DFT results

As measured, bulk WP2 (Cmc21) has a band gap of 0 eV (a metal, no gap). At the HISS level, WP2(100) (space group Cmc2_1) (7.9 Å thick film) shows a calculated bandgap of 0.0 eV.

At the r2SCAN level, a neutral vacant Rb site (7-fold site) in Rb2TeSe2 (space group Cc) (30-site supercell) (remark: doubtful: the moment doesn't fit the electron count, so bands are partly filled on this k-mesh) shows a calculated max. energy gap near EF of 0.966 eV and a calculated electronic gap between occupied and empty levels of 0.000 eV.

At the r2SCAN+D3(BJ)-ATM level, the (100) surface of CaGa4 (space group I4/mmm) (10.8 Å film) shows an E_vac − EF of 4.0 eV.

At the v2-sregTM level, a neutral native O interstitial in Ba3SbO6 (space group R-3) (30-site supercell) shows a near-Fermi-level density of states (DOS, window half-width ≈ 0.4 eV) of 0.529 states/eV per atom.

At the HSE06 level, a neutral vacant Sb site (site 3 of 4) in a sheet of ordered Sb2S0.5Te2.5 (20-atom host supercell, chemical potentials taken from the elemental phases) (remark: doubtful: it includes the strain energy of another functional's geometry) shows a formation energy E_f of 2.0 eV.

At the HSE06+D3 level, SiSSe (space group C2/m) shows a calculated max. energy gap near EF of 3.400 eV and a calculated electronic gap between occupied and empty levels of 3.400 eV.

At the HSE06 level, AlIn5As6(10-10) (space group P31m) (6.4 Å thick film) shows a surface energy per unit area of 0.5 J/m^2.

At the PET-MAD-S 1.6 (machine-learned potential) level, a neutral Pt vacancy (site 2 of 3) in La2Pt4Ga3Al (space group P-4m2) (30-atom cell, from the pure elements) shows a formation energy E_f of 1.6 eV.

According to HSE06, a (001)-cut slab of FeF2 (thickness ≈ 10 Å) (remark: not the ground state; doubtful: the result may owe much to the strain of another method's geometry) has an E_vac − E_CBM of 2.8 eV.

According to r2SCAN+rVV10, a Cr atom occupying a Mn lattice site in Fe3MnN4 (space group I-42m) (substitution level 1/4) has a spin polarization P close to the Fermi level of -4.80 %.

According to rev-vdW-DF2, Al3RhS6 (space group R-3) (remark: doubtful: it includes the strain energy of another functional's geometry) has an E_f of -1.1 eV/atom.

At the TASK level, the (010) surface of Si (space group P21/m) (11.5 Å film, hydrogen-capped) shows an E_vac − E_CBM of 3.0 eV.

According to r2SCAN+D3(BJ)-ATM+SOC, an O atom occupying a C lattice site (site 4 of 5) in TiTa5C5Si (space group Cm) (20% O-doped) has a near-Fermi-level density of states (DOS, window half-width ≈ 0.4 eV) of 0.326 states/eV per atom.

At the r2SCAN level, Zr2CuAg3Si4 (space group C222) shows an average distance between Ag and its 8 nearest neighbours of 2.634 Å.

At the HSE06 level, ordered Mg0.5Zn0.5Zr2(110) (space group P4/mmm) (8.9 Å thick film) shows a near-Fermi-level density of states (DOS, window half-width ≈ 0.2 eV) of 0.928 states/eV per atom.

According to HSE06, CrAsTe (space group Pca2_1) has an E_f of -0.4 eV/atom.

According to r2SCAN, Mo3Nb(110) (space group Fm-3m) (8.9 Å thick film) has a surface energy per unit area of 2.9 J/m^2.

At the PBEsol level, V2HfBaO8 (space group P-3m1) shows a bulk modulus B of 71 GPa.

According to r2SCAN, the (11-20) surface of SrCuAs (space group P-6m2) (4.2 Å film) has a surface energy per unit area of 0.9 J/m^2.

As measured, undoped ZrSiO4 (phase not stated) has a band gap of 6.5 eV (approximate). At the HSE12s level, a Li atom occupying a Zr lattice site in scheelite-type ZrSiO4 (substitution level 1/8) shows a calculated max. energy gap near EF of 4.883 eV, a calculated electronic gap between occupied and empty levels of 0.189 eV, a total spin magnetic moment of the cell of 3 μB and a maximum site-projected spin moment of 0.475 μB.

According to rev-vdW-DF2, TaNaOCl4 (space group C2/m) has an atomic volume of 22 Å3/atom.

At the PBEsol level, Mo2WNb3 (space group Imma) shows a near-Fermi-level density of states (DOS, window half-width ≈ 0.4 eV) of 0.664 states/eV per atom, a shear modulus (VRH average) of 87.82 GPa, an E_VRH of 234.7 GPa, a Hill-averaged Poisson ratio of 0.336, a vL (polycrystal) of 5.668 km s⁻¹ and a S-wave velocity of the polycrystalline material of 2.816 km s⁻¹.

At the LDA level, SnAlZr10Sb4 (space group I422) (remark: doubtful: it includes the strain energy of another functional's geometry) shows an E_f of -0.7 eV/atom.

According to CHGNet 0.3.0 (machine-learned potential), VLuO3 perovskite has an atomic volume of 11 Å3/atom.

At the r2SCAN+SOC level, a neutral F interstitial defect in LaSe2 (space group C2/m) (24-atom supercell, Se-rich conditions) (remark: doubtful: it includes the strain energy of another functional's geometry) shows a formation energy E_f of -2.3 eV.

According to r2SCAN, a neutral vacant Al site in Al2ZnPdSc4 (space group R-3m) (32-site supercell) has a mean radial displacement of the defect's first coordination shell (positive outward) of -0.102 Å and a largest host-atom relaxation distance of 0.341 Å.

At the HSE06 level, Ag2CaS2(11-20) (space group P-3m1) (4.1 Å thick film) shows a calculated lowest direct bandgap of 2.172 eV.

According to PBEsol, Pd3Cu5Co (space group Imm2) has an atomic volume of 12 Å3/atom.

Measurements on InAs (cubic, F-43m) find an electron affinity of 4.9 eV. At the PBEsol level, the (001) surface of InAs (space group P42/mnm) (8.6 Å film) shows an E_vac − E_CBM of 4.4 eV.

According to PBEsol+DMFT, WZn2MnO6 (space group R3) (remark: not the ground state) has a largest long-lived d-shell local moment in the paramagnetic state of 4.786 μB and a largest instantaneous d-electron local moment of 4.809 μB.

At the r2SCAN level, the (11-20) surface of TiNbC (space group R3m) (7.7 Å film) shows a near-Fermi-level density of states (DOS, window half-width ≈ 0.2 eV) of 0.818 states/eV per atom.

At the r2SCAN level, Pt3PdK4Rb2Cs2Te8 (space group P1) shows a CsRbK2Pt2Te4–CsRbK2Pd2Te4 mixing energy (C2 endmembers as reference) of 0.890 meV per atom.